Computed values

karrooite (magnesium dititanate) in Cmcm by PBE -> E<sub>f</sub> -3.03 eV atom⁻¹; vs expt.: formation enthalpy -2509 kJ/mol (298 K, NIST-JANAF thermochemical tables)
ZnMnSSe in R3m by PET-OMat-S (machine-learned potential) -> E<sub>f</sub> -0.45 eV atom⁻¹
MgSnO<sub>2</sub> in Pm by rev-vdW-DF2 -> E<sub>f</sub> -1.92 eV atom⁻¹
ilmenite-type LN by PBEsol (remark: doubtful: it includes the strain energy of another functional's geometry) -> E<sub>f</sub> -2.61 eV atom⁻¹; vs expt.: LiNbO3 (rhombohedral, R3c): formation enthalpy -1342 kJ/mol, or -2.782 eV/atom (powder, 298 K, oxide melt solution calorimetry with thermochemical cycle)
Ga<sub>4</sub>InAs<sub>2</sub>Sb<sub>3</sub> in R3m by PBE -> E<sub>f</sub> -0.17 eV atom⁻¹
CdHgSSe in P3m1 by PBEsol -> E<sub>f</sub> -0.40 eV atom⁻¹
Ca<sub>2</sub>BrI<sub>3</sub> in P3m1 by LDA (remark: doubtful: it includes the strain energy of another functional's geometry) -> E<sub>f</sub> -2.09 eV atom⁻¹
IrCo<sub>2</sub>PdSi<sub>4</sub> in Pm by LDA (remark: doubtful: it includes the strain energy of another functional's geometry) -> E<sub>f</sub> -0.68 eV atom⁻¹